Computed values

[r²SCAN] (100)-oriented tetragonal IrNi3Ge2Si2 surface (I4mm), 6.9 Å film: calculated band gap = 0.00 eV
[LDA] BiSbTe3 (R3m), sheet, 2 layers: calculated band gap = 0.45 eV
[HSE03] tetragonal ordered SnZr0.5Ti0.5O3 (P4mm): calculated band gap = 2.39 eV
[PBEsol] orthorhombic PbSi2Ge3 (F222): calculated band gap = 0.00 eV
[HSE06@PBE] monoclinic ZrHf2S6 (C2/m), 2D form, 2 layers: calculated band gap = 2.01 eV
[HSE06@PBE] (11-20)-oriented rhombohedral AlGaO3 surface (R-3), 4.9 Å film: calculated band gap = 3.61 eV; vs expt.: AlGaO3 (alloy, R-3c): band gap 6.45 eV (film, XPS energy-loss onset)
[r²SCAN] (100)-oriented monoclinic Cu2Co surface (C2/m), 18.4 Å film: calculated band gap = 0.00 eV
[HSEsol] trigonal Cd3Se2Te (P3m1): calculated band gap = 0.88 eV
[HSEsol] PtMnS4, 2D form (remark: doubtful: the step to a band edge, which was taken from another method's bands, may not hold here): calculated band gap = 0.96 eV
[HSE06@PBE] ZrSiO4, slab cut parallel to the (110) plane, about 9 Å thick, with Se for the outermost O: calculated band gap = 2.43 eV
[LDA] (010)-oriented orthorhombic Ta2O5 surface (Pmmn), 19.5 Å film: calculated band gap = 0.75 eV; vs expt.: bulk Ta2O5 (phase not stated): band gap 3.9 eV
[HSE06@PBE] monoclinic ordered In0.5Ga0.5Se (Cm), 2D form, 3 layers: calculated band gap = 1.53 eV
[PBE0] orthorhombic ordered Ge0.5Si0.5O2 (F222): calculated band gap = 6.61 eV
[LDA] RuNiCu3 (I4mm), (110) surface, 3.6 Å film: calculated band gap = 0.00 eV
[LDA] monoclinic ordered GeS0.25Se0.25Te0.5 (Pm): calculated band gap = 0.50 eV
[HSE06@PBE] Hf2Se3S3 (Pm): calculated band gap = 0.65 eV
[PBE+D3(BJ)] HfZrTiS6 (R3): calculated band gap = 0.31 eV
[PBE+SOC] Cd2AsPO6, 2D form: calculated band gap = 1.40 eV
[PBEsol] SnGe2Si5 (Cm): calculated band gap = 0.24 eV
[rev-vdW-DF2] rhombohedral ZnSiTe3 (R3m): calculated band gap = 0.00 eV
[HSE06] monoclinic ordered Mg0.5Cd0.5Cl2 (C2/m): calculated band gap = 5.37 eV
[HSE06@PBE] In6Te3Se2S, 2D form: calculated band gap = 2.03 eV
[HSE06] SnGeSi4 (Imm2), (010) surface, 4.0 Å film, hydrogen-capped: calculated band gap = 2.31 eV
[HSE03] hexagonal ordered MgCl1.5Br0.5 (P-6m2): calculated band gap = 3.93 eV